DFT results

[HSE06@PBE] monoclinic ordered Cd0.5Hg0.5S (Cm), -1% axial strain in the [100] direction: theoretical Eg = 1.20 eV
[r2SCAN meta-GGA] rhombohedral ordered GaP0.25As0.5Sb0.25 (R3m) (remark: doubtful: so small a gap may close between the k-points): theoretical Eg = 0.03 eV
[GW (G₀W₀@PBE)] monoclinic PbGe3Se4 (Pm), (001) plane strained biaxially by +3%, remaining dimensions unchanged: theoretical Eg = 1.24 eV
[LAK] orthorhombic Ag2Mg (Cmcm): theoretical Eg = 0.00 eV
[PBEsol+SOC] bcc hafnium: theoretical Eg = 0.00 eV [measured: Hf (P63/mmc): band gap 0 eV (a metal, no gap)]
[GGA-PBE] CuAu-ordered In0.5Ga0.5Sb, (001) plane strained biaxially by -1%: theoretical Eg = 0.00 eV [measured: unstrained In0.5Ga0.5Sb (alloy, F-43m): band gap 0.34 eV]
[r2SCAN meta-GGA] CrMnBi2 (Pnnm): theoretical Eg = 0.00 eV
[r2SCAN meta-GGA] monoclinic Ni3PtSi4 (Pm), (001) plane strained biaxially by +1.5%: theoretical Eg = 0.00 eV
[HSE06 hybrid DFT] ordered GeS0.5Se0.5, nanosheet: theoretical Eg = 1.43 eV
[PBE0@PBE] orthorhombic Zr2SnBaO6 (Pmm2), (001) plane strained biaxially by +1%, remaining dimensions unchanged: theoretical Eg = 4.80 eV
[HSE03] tetragonal ordered SrZr0.5Ti0.5O3 (I4/m): theoretical Eg = 3.89 eV
[GGA-PBE] quadruple perovskite Mn4Cu3CaO12 (remark: doubtful: the gap is so narrow that the bands may be crossed or inverted): theoretical Eg = 0.08 eV
[r2SCAN meta-GGA] tetragonal nickel monoaluminide (P4/nmm), lattice parameters set to NiCu values: theoretical Eg = 0.00 eV [measured: unstrained NiAl (CsCl structure, Pm-3m): band gap 0 eV (metallic, no gap)]
[GGA-PBEsol] orthorhombic Co4YSrC4 (F222), (001) plane strained biaxially by -2%: theoretical Eg = 0.00 eV
[HSEsol] orthorhombic lanthanum niobate (Cmmm): theoretical Eg = 3.37 eV [measured: LaNbO4 (monoclinic fergusonite, C2/c): band gap 4.35 eV (powder, UV-vis diffuse reflectance)]
[vdW-DF-cx] Ga2NP (P-6m2), on the lattice of Al2NP: theoretical Eg = 0.00 eV
[HSE06@PBE] SnGe3Si2N8 (Pm): theoretical Eg = 3.58 eV
[GGA-PBEsol] Ta4Ru2N3 (C2/m), +0.75% biaxial strain in the (001) plane: theoretical Eg = 0.00 eV
[GGA-PBEsol] rhombohedral rubidium hexafluoroantimonate (R-3), (10-10) plane strained biaxially by -2.4%: theoretical Eg = 5.03 eV
[WC] tetragonal GaLaGe (I4_1md): theoretical Eg = 0.00 eV
[AM05] orthorhombic ordered In0.4Ga0.4Al0.2N (C222_1), -1% axial strain in the [010] direction: theoretical Eg = 0.80 eV
[GGA-PBEsol] monoclinic ordered GeS0.5Se1.5 (C2), (001) plane strained biaxially by +2.4%, remaining dimensions unchanged: theoretical Eg = 1.62 eV
[GGA-PBEsol] cubic TiRuSrBaO6 (F-43m): theoretical Eg = 0.00 eV
[HSE06@PBE] orthorhombic BiAgLi2 (Cmcm) (remark: doubtful: the step to a band edge, which was taken from another method's bands, may not hold here): theoretical Eg = 0.43 eV
[PBE+D3(BJ)] BiSb3Te6, sheet: theoretical Eg = 0.81 eV
[GGA-PBE] monoclinic NbW3O8 (P2/m): theoretical Eg = 0.00 eV
[GGA-PBE] ordered SiAs0.5P0.5, nanosheet, under an in-plane biaxial strain of +4%: theoretical Eg = 1.42 eV
[GGA-PBEsol] hexagonal Co9Mg5P7 (P-6), +2% axial strain in the [0001] direction: theoretical Eg = 0.00 eV
[RPBE] hexagonal tungsten trisulfide (P6/mmm): theoretical Eg = 0.00 eV
[GGA-PBEsol] NbGeCSi (P3m1): theoretical Eg = 0.00 eV
[r2SCAN meta-GGA] Rb2S3 (Cmc21): theoretical Eg = 1.66 eV
[HSE06@PBE] orthorhombic Hf2CaSnO6 (Pmm2), pressure: 6 GPa: theoretical Eg = 3.81 eV